Calculated properties

CoRh3O6 (space group C2/m) by r2SCAN+U → V/N 11.5 A^3/atom
Y2Pt3Si (space group P21/c) by r2SCAN meta-GGA → V/N 19.4 A^3/atom
Na2CoAlO4 (space group P2/m) by r2SCAN meta-GGA → V/N 9.3 A^3/atom
ZrFe2Cu (space group R3m) by r2SCAN meta-GGA → V/N 14.2 A^3/atom
BaMnRuH6 (space group P63mc) by r2SCAN meta-GGA → V/N 13.2 A^3/atom
HfTc2O6 (space group C2/m) by r2SCAN meta-GGA → V/N 11.3 A^3/atom
V2Pd2N (space group R-3m) by r2SCAN meta-GGA → V/N 12.1 A^3/atom
Cu2RuO4 (space group P-3m1) by r2SCAN meta-GGA → V/N 10.4 A^3/atom
TeSeO (space group P-1) by r2SCAN+rVV10 → V/N 23.1 A^3/atom
CrRh3O6 (space group P21/c) by r2SCAN+U → V/N 10.2 A^3/atom
cobaltic fluoride (CoF3) (space group C2/c) by r2SCAN+U → V/N 12.0 A^3/atom; vs experiment: CoF3 (R-3c): volume 12.09 Å³/atom (diffraction)
vanadium(II) oxide (VO) (space group Pbcm) by r2SCAN+U → V/N 10.0 A^3/atom; vs experiment: VO (Fm-3m): volume 8.74 Å³/atom (diffraction)
ScAlSe3 (space group Cmc21) by r2SCAN+rVV10 → V/N 24.9 A^3/atom
sodium tetrahydridogallate (NaGaH4) (space group I41/a) by r2SCAN meta-GGA → V/N 11.7 A^3/atom; vs experiment: NaGaH4 (Cmcm): volume 13.32 Å³/atom (diffraction)
CaTiVCoCu (space group Cmcm) by r2SCAN meta-GGA → V/N 18.4 A^3/atom
ZrNbF6 (space group Fm-3m) by r2SCAN meta-GGA → V/N 18.6 A^3/atom
HfTaN3 (space group Cmcm) by B3LYP → V/N 11.3 A^3/atom
Sc2Fe (space group P-1) by r2SCAN meta-GGA → V/N 19.8 A^3/atom
Mn5PtAs2 (space group P4/nmm) by r2SCAN+rVV10 → V/N 15.5 A^3/atom
ordered TiP2Te0.5Se5.5 (space group P1) by r2SCANh → V/N 28.1 A^3/atom
Ni2VSb (space group P63/mmc) by r2SCAN meta-GGA → V/N 14.3 A^3/atom
Pa2Ti2Sn4O13 (space group P1) by r2SCAN meta-GGA → V/N 15.6 A^3/atom
LaSnTaO6 (space group P21/m) by r2SCAN+rVV10 → V/N 13.2 A^3/atom
BaLaAgFeO5 (space group P4/nmm) by r2SCAN+U → V/N 14.5 A^3/atom
ordered Ge0.5Si0.5O2 (space group P2/c) by r2SCAN meta-GGA → V/N 8.4 A^3/atom
YAgTa2Te6 (space group Cm) by r2SCAN+rVV10 → V/N 28.3 A^3/atom
ordered CuSn1.5Si0.5N2 (space group Pm) by r2SCAN+rVV10 → V/N 19.1 A^3/atom
dimolybdenum trioxide (Mo2O3) (space group P4/mbm) by r2SCAN meta-GGA → V/N 13.4 A^3/atom
Ni3InP5 (space group P2/m) by r2SCAN+rVV10 → V/N 14.7 A^3/atom
Ta2O2N (space group P-6) by r2SCAN meta-GGA → V/N 11.6 A^3/atom
Ba2Sr2Mn2TaSbO11F (space group I41) by r2SCAN meta-GGA → V/N 13.3 A^3/atom
Ni2O(PO4) (space group I41/amd) by r2SCAN+U → V/N 10.4 A^3/atom